Compound & Space group & Case & experimental value & Method & Remark & Result \\
\hline
SrGeCl4 & P4/nmm & - & - & GLLB-SC & - & mean electron mass 0.60 m_e \\
tetragonal strontium titanate & I4/mcm & uniaxial strain ∥ [001]: +3%, transverse dimensions constant & unstrained SrTiO3 (perovskite, I4/mcm): band gap 3.26 eV (single crystal, 3 K, optical absorption) & DFT-PBE & - & calculated smallest direct gap 1.963 eV \\
tin disulfide & - & two-dimensional structure & - & DFT (LDA) & - & electron affinity 5.4 eV \\
LaIr3Si2 & P6/mmm & - & - & DFT-PBE & - & density of states within about 0.2 eV of the Fermi level 0.318 states/eV per atom \\
Cu2AlGaO4 & P-3m1 & - & CuAl0.5Ga0.5O2 (alloy, R-3m): band gap 2.84 eV (optical absorption) & PBEsol0 & - & calculated band gap 2.9 eV \\
GeBi2Te4 & R-3m & under an applied pressure of 4 GPa & GeBi2Te4 (R-3m) at ambient pressure: volume 29.61 Å³/atom (diffraction) & rVV10 & - & volume 31 Å³/atom \\
TaMoSe2Te2 & P-6m2 & - & - & PBE+D3(BJ) & - & energy of formation -0.4 eV/atom \\
InAl5Sb2As4 & Pmm2 & - & - & SevenNet-l3i5 (machine-learned potential) & - & energy of formation -0.3 eV/atom \\
cubic SrZrO3 & Pm-3m & - & - & rigid-ion Morse (force field) & without LO-TO splitting & top optical phonon 872 cm-1 \\
Mn2Sb2O5 & P-3m1 & under an applied pressure of 3 GPa & - & rev-vdW-DF2 & - & net moment 1.1 μB/atom \\
As4SeO & Pc & at 2 GPa & - & PBEsol+D3(BJ) & - & calculated band gap 0.0 eV \\
Co2AlO4 spinel & - & - & - & DFT-PBE & - & net moment 1.0 μB/atom \\
w-boron nitride & - & - & BN (cubic, F-43m): shear modulus 405 GPa (polycrystal, 298 K, binderless sintered, grain size 2-12 um); BN (phase not stated): Young's modulus 83 GPa (ceramic, hot-pressed, 5% porosity) & DFT-PBEsol & - & shear modulus (Hill average) 389.8 GPa; Young's modulus (Hill average) 875.9 GPa; elastic constant C11 953.2 GPa; elastic constant C12 141.4 GPa; elastic constant C13 62.24 GPa \\
La2ScLuO6 & Pm & - & - & DFT-PBE & - & lattice constant a 6.162 Å; lattice constant b 3.871 Å; lattice constant c 6.215 Å; density 6.680 g/cm³; mean distance to the nearest neighbour 2.197 Å; β of the conventional cell 95.26 ° \\
α-cesium chloride & - & under biaxial strain of +1.5% in the (111) plane, other dimensions fixed & unstrained CsCl (CsCl type, Pm-3m): band gap 8.3 eV (mostly low-temperature values) & DFT-r2SCAN & - & calculated band gap 5.8 eV \\
CuMnOS & Pm & - & - & PET-OMat-S (machine-learned potential) & doubtful & shear modulus (Hill average) 20.14 GPa; Young's modulus (Hill average) 55.55 GPa; highest zone-centre vibration of the computed cell 443.7 cm⁻¹; Poisson's ratio (Hill average) 0.379; longitudinal speed of sound in a polycrystal 4.700 km/s; transverse speed of sound in a polycrystal 2.073 km/s \\
In2GaAs3 & I-4m2 & on the lattice of In2GaP3 & - & DFT-PBEsol & - & elastic constant C33 123.3 GPa; elastic constant C44 37.63 GPa; Poisson's ratio (Hill average) 0.364; longitudinal speed of sound in a polycrystal 4.694 km/s; transverse speed of sound in a polycrystal 2.169 km/s; elastic Debye temperature 253.9 K \\
CaAl2HfO6 & Imm2 & -1.2% uniaxial strain parallel to [100] & - & DFT-PBEsol & - & volume 10 Å³/atom \\
Hf5ZrN6 & P-6m2 & - & - & AM05 & - & volume 11 Å³/atom \\
MgZn2Te3 & P3m1 & biaxial ε∥ = +0.8%, (11-20) plane & - & DFT-r2SCAN & - & strain normal to the (11-20) plane -0.666 % \\
Ga5Al3N8 & Cm & Cm order with 58% unlike pairs & - & HSE06@PBE & - & calculated smallest direct gap 4.059 eV \\
Fe6PtPd & P4/mmm & - & - & DFT-PBEsol & - & volume 12 Å³/atom \\
Pb2SnSe3 & P-3m1 & - & - & DFT-PBEsol & doubtful & shear modulus (Hill average) 31.45 GPa; Young's modulus (Hill average) 79.37 GPa; elastic constant C11 95.66 GPa; elastic constant C12 27.74 GPa; elastic constant C13 43.34 GPa; elastic constant C33 79.92 GPa \\
rock salt erbium antimonide & - & - & volume 28.46 Å³/atom (diffraction) & SevenNet-l3i5 (machine-learned potential) & - & volume 29 Å³/atom \\
aluminum nitride & - & +0.8% uniaxial strain parallel to [0001] & AlN (F-43m): highest zone-centre phonon 646 cm⁻¹ (film, infrared spectroscopic ellipsometry) & DFT-PBE & without LO-TO splitting & top optical phonon 700 cm-1 \\
SnGe & P63mc & - & - & DFT-r2SCAN & - & shear modulus (Hill average) 36.00 GPa; Young's modulus (Hill average) 88.75 GPa; elastic constant C11 107.9 GPa; elastic constant C12 33.33 GPa; elastic constant C13 22.62 GPa; elastic constant C33 125.5 GPa \\
K5NaTe3 & P-62m & - & - & DFT-PBE & without LO-TO splitting & top optical phonon 214 cm-1 \\
ScYGaN3 & Cm & - & - & SevenNet-l3i5 (machine-learned potential) & - & volume 14 Å³/atom \\
AlBNP & P-6m2 & on the lattice of GaBNP & - & r2SCAN+D3(BJ) & - & calculated band gap 1.0 eV \\
Pb2AlNbO6 & Pmm2 & - & - & mBJ & doubtful & mean electron mass 0.97 m_e \\
ordered In0.5Ga0.5Te & I4/mcm & biaxial ε∥ = +3.6%, (001) plane & - & DFT-PBEsol & - & volume 30 Å³/atom \\
Ga3SbAs2 & P3m1 & - & - & DFT (LDA) & - & volume 24 Å³/atom \\